First-principles data

Ag2NiBr6 (R-3, no. 148) / r²SCAN+rVV10 / net magnetic moment: 0.44 μB/atom
SrGe2O5 (Cmce, no. 64) / hybrid DFT (HSE06) / calculated least direct gap: 4.16 eV / density: 5.66 g/cm³ / energy above competing phases: 46 meV/atom
cyanogen chloride (CNCl) (Pmmn, no. 59), scheme: MBD, parts: molecules / PBE+MBD / volume in PBE+MBD: 22.02 Å³ per atom / lattice energy in PBE+MBD: 37.7 kJ/mol; vs experimental value: volume 21.63 Å³/atom (diffraction)
CaNi2O4 (Imma) / r²SCAN+U / density: 4.69 g/cm³ / energy above competing phases: 115 meV/atom